Computed values

- Mg₂Hg₂Zn₃Te₇ (R3m, no. 160): hybrid DFT (HSE06) calculated smallest direct gap 1.247 eV
- TiNbAl (P6₃/mmc, no. 194): MS2 calculated band gap 0.00 eV
- MgLaCuZn (F-43m): SCAN formation energy -0.27 eV per atom
- Ta₂Se (P4/nmm, no. 129), ε_[110] = -1.6%, uniaxial: r2SCAN+D3(BJ) volume 18.6 Å³ per atom [experiment: unstrained Ta2Se (P4/nmm): volume = 18.67 Å³/atom (diffraction)]